MACE-MPA-0 (machine-learned potential) run on tetragonal Zn3PdNi2 (P4/mmm, tetragonal) finished: ΔEf = -0.35 eV per atom
MACE-MPA-0 (machine-learned potential) run on tetragonal NbHf2ScO8 (I-4, tetragonal) finished: ΔEf = -3.40 eV per atom
SOGGA run on trigonal YLiS2 (P-3m1, trigonal) finished: ΔEf = -1.81 eV per atom
r2SCAN run on Zn3MoO6 (R3) finished: ΔEf = -1.78 eV per atom
LAK run on tetragonal CuCsCl2 (P4/nmm, tetragonal) (remark: doubtful: it includes the strain energy of another functional's geometry) finished: ΔEf = -1.53 eV per atom
r²SCAN+rVV10 run on tetragonal ZnAu2SiTe4 (I-4, tetragonal) finished: ΔEf = -0.12 eV per atom
optPBE-vdW run on LiOsCl6 (P-1) (remark: doubtful: it includes the strain energy of another functional's geometry) finished: ΔEf = -0.95 eV per atom
LDA run on rhombohedral LuLiTe2 (R-3m, rhombohedral) finished: ΔEf = -1.25 eV per atom
HSE06 run on KLiTl2O2 (Cm) finished: ΔEf = -0.97 eV per atom
MS2 run on tetragonal Ga2Co3V (P4/mmm, tetragonal) (remark: doubtful: it includes the strain energy of another functional's geometry) finished: ΔEf = -0.29 eV per atom
r2SCAN run on orthorhombic PbCu2S2Se (Imm2, orthorhombic) finished: ΔEf = -0.32 eV per atom
rSCAN run on tetragonal AuNbTiZr (P4mm, tetragonal) (remark: doubtful: it includes the strain energy of another functional's geometry) finished: ΔEf = -0.28 eV per atom
PBEsol run on tetragonal Rh2Ti2AsP (P-4m2, tetragonal) finished: ΔEf = -0.96 eV per atom
PET-OMAD-S (machine-learned potential) run on CaRu2BGe2 (P4/mmm) finished: ΔEf = -0.50 eV per atom
r2SCAN run on Zn4SSe2Te (R3m) finished: ΔEf = -0.47 eV per atom
r²SCAN+D3(BJ) run on monoclinic NbTaHfSi6 (P2, monoclinic) finished: ΔEf = -0.55 eV per atom
HSE06 run on In2Ga5P3As4 (R3m) (remark: doubtful: it includes the strain energy of another functional's geometry) finished: ΔEf = -0.42 eV per atom
PBEsol run on triclinic Sn2CdZnP3As (P1, triclinic) finished: ΔEf = -0.13 eV per atom
LDA run on monoclinic HgBa2O2Cl2 (C2/m, monoclinic) (remark: doubtful: it includes the strain energy of another functional's geometry) finished: ΔEf = -2.32 eV per atom
r2SCAN run on monoclinic SnMg3SrN4 (Cm, monoclinic) finished: ΔEf = -0.74 eV per atom
r2SCAN run on hexagonal Sn2Al3RhZr3 (P-62m, hexagonal) finished: ΔEf = -0.61 eV per atom
r2SCAN run on monoclinic Nb2Ta2AsP3 (Cm, monoclinic) finished: ΔEf = -0.98 eV per atom
MS-B86bl run on rhombohedral TiHf2Se6 (R-3, rhombohedral) (remark: doubtful: it includes the strain energy of another functional's geometry) finished: ΔEf = -1.23 eV per atom
rev-vdW-DF2 run on rhombohedral InSn2N (R-3m, rhombohedral) finished: ΔEf = 0.17 eV per atom
optB88-vdW run on monoclinic Cu3HgO2 (P2, monoclinic) (remark: doubtful: it includes the strain energy of another functional's geometry) finished: ΔEf = -0.44 eV per atom
MS-B86bl run on B2 ZrCo (Pm-3m, cubic) (remark: not the ground state) finished: ΔEf = -0.42 eV per atom; vs experiment: formation enthalpy = -71.6 kJ/mol, or -0.371 eV/atom (298 K, direct synthesis calorimetry)
LDA run on rhombohedral Ca4N2BrI (R-3m, rhombohedral) finished: ΔEf = -1.67 eV per atom
HSE06 run on orthorhombic manganese metagermanate (Pmma, orthorhombic) (remark: not the ground state; doubtful: it includes the strain energy of another functional's geometry) finished: ΔEf = -1.76 eV per atom
PET-MAD-S 1.6 (machine-learned potential) run on tetragonal Pd2ScSb (I4/mmm, tetragonal) finished: ΔEf = -0.88 eV per atom
PET-MAD-S 1.6 (machine-learned potential) run on YCuSe2 (R-3m) finished: ΔEf = -1.30 eV per atom
PBEsol run on tetragonal SbNbO4 (I41/a, tetragonal) finished: ΔEf = -2.06 eV per atom
PBEsol run on K3RbTl4S4 (P3m1) finished: ΔEf = -0.71 eV per atom